Computed values

Compound & Symmetry & System & Functional & Remark & Result & experiment \\
\hline
ordered Sc0.5Al0.5N & P-4m2, #115 & +1% biaxial strain in the (001) plane & HSE06 hybrid DFT & - & computed VBM–CBM gap 3.29 eV & - \\
scheelite-type LuVO4 & I41/a & +1.2% biaxial strain in the (110) plane & r²SCAN-L & - & volume 11.6 Å^3/atom & unstrained LuVO4 (I41/amd): volume = 12.80 Å³/atom (298 K, diffraction) \\
Na3Cd2Cl7 & I4/mmm, #139 & - & r2SCAN meta-GGA & - & volume 27.0 Å^3/atom & - \\
YIrAl4Si2 & P4/mmm, #123 & - & HISS+SOC & - & computed VBM–CBM gap 0.00 eV & - \\
V3Te4 & P63/m, #176 & - & GGA-PBEsol & - & formation energy per atom -0.32 eV per atom & - \\
ferroelectric orthorhombic HfO2 & - & +2% biaxial strain in the (100) plane & HSE06+BSE & - & E_b^exc of the direct-exciton ground state 0.675 eV; spectral position of the lowest-energy bright exciton 5.513 eV; n(589 nm) with excitonic effects 2.251 & unstrained HfO2 (phase not stated): refractive index = 1.95 (infrared) \\
ordered Mg0.25Zn1.75SO & Cm, #8 & - & GGA-PBEsol & doubtful & harmonic mean of the directional hole effective masses 0.471 m_e & - \\
hcp Zn & P63/mmc & - & DFT-LDA & - & electronic density of states near the Fermi level (within about 0.4 eV) 0.175 states/eV per atom; direction-averaged Drude plasma frequency 8.273 eV; bare in-plane plasma frequency ω_p,ab 6.850 eV; bare c-axis plasma frequency ω_p,c 10.56 eV; directionally averaged resistivity–mean free path product 11.57 10⁻¹⁶ Ω m²; basal-plane ρλ 16.07 10⁻¹⁶ Ω m² & plasma energy = 10 eV \\